DFT results

## Fe$_4$CoNi$_3$ (P4mm, No. 99)
MACE-MPA-0 (machine-learned potential) results
formation energy: 0.00 eV per atom

## Ba$_3$FeNb$_2$O$_9$ (P$\bar{3}$m1, No. 164)
r²SCAN results
formation energy: -2.98 eV per atom

## Hf2PtNiSi2 (R3m)
r²SCAN results
formation energy: -0.97 eV per atom

## Ag2GaO4 (I41/a)
MACE-MPA-0 (machine-learned potential) results
formation energy: -0.68 eV per atom

## Pt$_2$In$_3$ (P$\bar{3}$m1, No. 164)
vdW-DF2 results
formation energy: -0.37 eV per atom

## NbRu$_4$Al$_3$ (Cmmm, No. 65)
r²SCAN results
formation energy: -0.74 eV per atom

## NiSeO (P213)
r²SCAN results
formation energy: -0.43 eV per atom

## Hf$_2$Zr$_2$NbS$_{10}$ (P3m1, No. 156)
r2SCAN+D3(BJ) results
formation energy: -1.73 eV per atom

## Ga$_5$AlN$_4$P$_2$ (R3, No. 146)
HSE results
remark: doubtful: it includes the strain energy of another functional's geometry
formation energy: -0.44 eV per atom

## SrPb$_5$Te$_6$ (C2/m, No. 12)
LAK results
remark: doubtful: it includes the strain energy of another functional's geometry
formation energy: -0.69 eV per atom

## Ni$_2$P (I4/mcm, No. 140)
LDA results
formation energy: -0.31 eV per atom
experiment: Ni2P (P-62m): formation enthalpy = -44.17 kcal/mol, or -0.6385 eV/atom (298 K)

## NbZr$_2$Te$_3$SSe$_2$ (Cm, No. 8)
MACE-MPA-0 (machine-learned potential) results
remark: doubtful: it includes the strain energy of another functional's geometry
formation energy: -0.96 eV per atom

## MgTe2O5 (C2/c)
SevenNet-l3i5+D3(BJ) (machine-learned potential) results
formation energy: -1.55 eV per atom

## CdMg$_3$S$_2$Te$_2$ (R3m, No. 160)
GGA-PBEsol results
formation energy: -0.94 eV per atom

## CsMg3CdBi3 (Pmm2)
MACE-MPA-0 (machine-learned potential) results
formation energy: -0.30 eV per atom

## Zn$_3$BeN$_2$O (P4/mmm, No. 123)
MACE-MPA-0 (machine-learned potential) results
formation energy: -0.43 eV per atom

## Ta$_4$Rh$_4$As$_3$P (Pm, No. 6)
r²SCAN results
formation energy: -0.60 eV per atom

## C$_4$H$_{10}$N$_2$O$_4$ (P2$_1$/c, No. 14)
HSE06+D3(BJ) results
formation energy: -0.65 eV per atom
experiment: formation enthalpy = -528.4 kJ/mol for C2H5NO2, or -0.5476 eV/atom (298.15 K, Active Thermochemical Tables evaluation)

## Cr$_2$W$_5$ (C2/m, No. 12)
r²SCAN results
formation energy: 0.14 eV per atom

## Au4Sn2BiSb (P2)
rMS-RPBEl results
remark: doubtful: it includes the strain energy of another functional's geometry
formation energy: -0.11 eV per atom

## TiRuRhAl (F$\bar{4}$3m, No. 216)
LDA results
formation energy: -0.99 eV per atom

## RbB$_3$S$_5$ (P1, No. 1)
GGA-PBEsol results
formation energy: -0.66 eV per atom

## Hf5ZrS3 (R3)
HSE results
formation energy: -1.15 eV per atom

## NaCu2VSe4 (P-42m)
MACE-MPA-0 (machine-learned potential) results
formation energy: -0.63 eV per atom